DFT results

## orthorhombic GeS (Pnma), sheet, 2 layers
LDA results
ionization energy: 5.12 eV
experimental value: GeS (orthorhombic layered, Pnma): ionisation energy 5.74 eV (XPS)

## magnesium zinc chloride Mg2ZnCl6 (C2/m, no. 12), isolated sheet, 2 monolayers
r2SCAN+D3(BJ) results
ionization energy: 8.36 eV

## rock-salt ZnO(001) surface, 6.4 Å thick
vdW-DF-cx results
ionization energy: 4.87 eV
experimental value: ZnO (P63mc): ionisation energy 7.82 eV (photothreshold)

## LaBiAl2O6 (I-42m), (100) surface, 5.4 Å film
GGA-PBE results
ionization energy: 5.08 eV